Calculated properties

Within PBEsol, Ga3NPAs (P3m1) (remark: doubtful: it includes the strain energy of another functional's geometry) is found to have an E_f of -0.1 eV per atom.
Mn4CoP (P4/mcc) was studied in MACE-MPA-0 (machine-learned potential), where its bulk modulus B equals 169 GPa.
Measurements on unstrained SiC (4H polytype, P63mc) find a band gap of 3.26 eV. 4H-carborundum (P63mc) (-3% axial strain in the [0001] direction) was studied in GW (G₀W₀@PBE), where its computed band gap equals 2.9 eV.
In the lab, SrZrO3 (I4/mcm) shows a density of 5.3 g/cm³ (tetragonal perovskite, 1173 K, theoretical density) and a = 5.85, c = 8.295 Å (tetragonal, high-temperature form, above 900 C). tetragonal SrZrO3 (I4/mcm) was studied in PBEsol, where its ρ_calc equals 5.501 g/cm^3, its average nearest-neighbor distance ⟨dNN⟩ equals 2.184 Å, its a equals 5.736 Å, its c-axis length equals 8.324 Å and its ⟨dNN⟩ (Zr site, 6-fold coordination) equals 2.085 Å.
Within PBE0@PBE, a 2D form of BiSbSe2Te (+2% in-plane biaxial strain) is found to have a computed lowest direct band-gap energy E_dir of 2.141 eV.
ordered In0.5Ga0.5N (P-4m2) was studied in LAK, where its atomic volume equals 14 Å^3/atom.
Within PBEsol, SrZrPd2Bi2 (R3m) (+1% uniaxial strain along [1-100], other dimensions held) is found to have a strain energy of 0.870 meV/atom and a uniaxial stress σ (positive in tension) of 1.271 GPa.
SnSi5C6 (Cm) (biaxial ε∥ = -2%, (001) plane) was studied in GFN1-xTB (tight binding), where its hole conductivity effective mass (directional harmonic mean) equals 0.782 m_0, its strain energy equals 13.76 meV/atom and its mean in-plane stress σ∥ (positive = tensile) equals -9.849 GPa.
Ti3Ba4O10 (Cmce) (-2.25% axial strain in the [010] direction) was studied in rigid-ion Morse (force field) (remark: doubtful), where its strain energy equals 4.761 meV/atom and its uniaxial stress σ (positive in tension) equals -5.026 GPa.
Within HSE06+D3(BJ), AlIn2PAs2 (I-4m2) (using the In2GaPAs2 cell parameters) is found to have a computed band gap of 1.2 eV.
Experimentally, unstrained RuO2 (rutile, P42/mnm) has a band gap of 0 eV (metallic, no gap). Within PW91, RuO2 (P42/mnm) (+0.5% uniaxial strain along [001]) is found to have a computed band gap of 0.0 eV.
Within PBEsol, Ni2PtFe (P2/m) (biaxial ε∥ = +0.75%, (010) plane) is found to have an a of 5.182 Å, a unit-cell edge length b of 3.590 Å, a c-axis length of 8.138 Å, a ρ_calc of 12.70 g/cm^3, an average nearest-neighbor distance ⟨dNN⟩ of 2.486 Å and a shortest Ni nearest-neighbour distance of 2.438 Å.